With r2SCAN+rVV10, we obtain for VAuSb in P4/nmm a volume of 19.2 Å³/atom.
Calculations on NH4Mo2F13 in P1, #1 with r2SCAN+rVV10 yield a volume of 11.3 Å³/atom.
Calculations on Mo3O5(OH) in P21/c, #14 with DFT (r2SCAN) yield a volume of 10.1 Å³/atom.
With DFT (r2SCAN), we obtain for calcium chromite in Pmma, #51 a volume of 11.6 Å³/atom. Measurements on CaCr2O4 (Pmmn) find a volume of 11.79 Å³/atom (diffraction).
With DFT (r2SCAN), we obtain for GaAlO3 in R32, #155 a volume of 9.1 Å³/atom.
With DFT (r2SCAN), we obtain for Cr3Pt4Ga in Cmmm, #65 a volume of 14.5 Å³/atom.
Calculations on Mn2MoN3 in Cm, #8 with DFT (r2SCAN) yield a volume of 12.2 Å³/atom.
Calculations on Ti9SnSi2C6 in P-3m1, #164 with DFT (r2SCAN) yield a volume of 12.5 Å³/atom.
With DFT (r2SCAN), we obtain for BaMnO2 in I-42d a volume of 16.5 Å³/atom.
With r2SCAN+U, we obtain for Cu2NiWO5 in P-1, #2 a volume of 11.6 Å³/atom.
With r2SCAN+U, we obtain for Ca3TiO4 in P-1, #2 a volume of 12.9 Å³/atom.
With DFT (r2SCAN), we obtain for Ti3Rh2 in I4/mmm, #139 a volume of 15.1 Å³/atom.
With r2SCAN+rVV10, we obtain for Ni3GeS5 in P63mc, #186 a volume of 16.7 Å³/atom.
Calculations on ZrIBr in P31m with DFT (r2SCAN) yield a volume of 31.8 Å³/atom.
Calculations on Ti4VN4 in I4/m, #87 with DFT (r2SCAN) yield a volume of 10.3 Å³/atom.
Calculations on Ta8Zn11 in P-6m2 (no spin) with DFT (r2SCAN) yield a volume of 15.0 Å³/atom.
With DFT (r2SCAN), we obtain for Mg3Ga2O6 in Pmma, #51 a volume of 9.9 Å³/atom.
With r2SCAN+U, we obtain for Sr3MnSbF5 in P63mc a volume of 19.7 Å³/atom.
Calculations on Cu9Si12CO32F6 in P-1, #2 with r2SCAN+U+rVV10 yield a volume of 12.6 Å³/atom.
Calculations on Li3NbO3 in C2/m with DFT (r2SCAN) yield a volume of 9.6 Å³/atom.
With DFT (r2SCAN), we obtain for Mg2ScV3N6 in C2/m, #12 a volume of 9.4 Å³/atom.
With DFT (r2SCAN), we obtain for Rb2GeF6 in P63mc a volume of 16.3 Å³/atom. As measured, Rb2GeF6 (P63mc) has a volume of 16.35 Å³/atom (diffraction).
Calculations on Mg3MoN4 in C2/m, #12 with DFT (r2SCAN) yield a volume of 12.0 Å³/atom.
Calculations on Fe9Ti3O16 in C2, #5 with r2SCAN+U yield a volume of 11.0 Å³/atom.
Calculations on BaInAlSi in P1, #1 with DFT (r2SCAN) yield a volume of 27.6 Å³/atom.
With DFT (r2SCAN), we obtain for Ti7FeC6N2 in Fm-3m a volume of 9.7 Å³/atom.
Calculations on K8Ag2WS8 in C2, #5 with DFT (r2SCAN) yield a volume of 32.4 Å³/atom.
With DFT (r2SCAN), we obtain for BeSi2O5 in Pnma, #62 a volume of 8.9 Å³/atom.
With DFT (r2SCAN), we obtain for PtIr2O6 in Pmn21, #31 a volume of 10.7 Å³/atom.
With r2SCAN+rVV10, we obtain for PtSnO4(CO2) in I4/m a volume of 14.4 Å³/atom.
With DFT (PBEsol), we obtain for ThCr2GeC in Cmcm, #63 a volume of 15.0 Å³/atom.
With r2SCAN+U, we obtain for AlVO3 in R-3 a volume of 9.3 Å³/atom.